With evGW0@r2SCAN, we obtain for HgZnSSe (space group Pmm2) a computed smallest valence-to-conduction band gap at the same k-point of 0.949 eV.
With DFT-HSE06, we obtain for Na2CaHfTe4 (space group P2/m) (at 2 gigapascals) a computed smallest valence-to-conduction band gap at the same k-point of 0.772 eV.
With DFT (LDA), we obtain for BeO (space group Pm-3n) (at 5 gigapascals) a computed smallest valence-to-conduction band gap at the same k-point of 5.494 eV. When BeO (P63mc) at ambient pressure is measured, the band gap is 10.6 eV.
With N12, we obtain for Sb4Se4BrCl3 (space group P3m1) (-2.4% uniaxial strain along [1-100]) a computed smallest valence-to-conduction band gap at the same k-point of 1.034 eV.
With DFT-HSE06, we obtain for KNaTa2O6 (space group Fm-3m) a computed smallest valence-to-conduction band gap at the same k-point of 3.606 eV.
Calculations on AgTlTe (space group Pnma) ((001)-plane biaxial strain: +0.8%) with DFT-HSE06 yield a computed smallest valence-to-conduction band gap at the same k-point of 1.209 eV, a strain energy per atom of 0.390 meV/atom and an average in-plane stress (σxx + σyy)/2 (tensile > 0) of 0.277 GPa.
With r2SCAN+D4, we obtain for ZnMg3S3Se (space group R3m) a computed smallest valence-to-conduction band gap at the same k-point of 2.841 eV.
With PBEsol0, we obtain for α-Ge3N4 (-2.4% axial strain in the [11-20] direction) a computed smallest valence-to-conduction band gap at the same k-point of 4.729 eV.
Calculations on CsAuS2 (space group P4/mbm) (in the unit cell of RbAuS2) with DFT-r2SCAN yield a computed smallest valence-to-conduction band gap at the same k-point of 1.680 eV.
With DFT-HSE06, we obtain for AlN (space group P42/mnm) (at 6 gigapascals) a computed smallest valence-to-conduction band gap at the same k-point of 5.423 eV. Measurements on AlN (F-43m) find a smallest direct gap of 5.93 eV (film, spectroscopic ellipsometry).
With HSEsol, we obtain for SrLu2S4 (space group Fd-3m) a computed smallest valence-to-conduction band gap at the same k-point of 3.606 eV.
With DFT-HSE06, we obtain for ZnIr2S4 (space group Fd-3m) (on the lattice of ZnIr2Se4) a computed smallest valence-to-conduction band gap at the same k-point of 2.027 eV.
With rVV10, we obtain for CsScS2 (space group P63/mmc) (-3% axial strain in the [1-100] direction) a computed smallest valence-to-conduction band gap at the same k-point of 2.225 eV.
With DD-r2SCANH+SOC, we obtain for AsF4 (space group P1) (at 1.5 gigapascals) a computed smallest valence-to-conduction band gap at the same k-point of 9.258 eV.
With DFT-PBEsol, we obtain for Rb4AuBr2Cl (space group P2/m) a computed smallest valence-to-conduction band gap at the same k-point of 3.453 eV.
With B3PW91, we obtain for Hg6SeTe5 (space group P-4m2) a computed smallest valence-to-conduction band gap at the same k-point of 0.514 eV.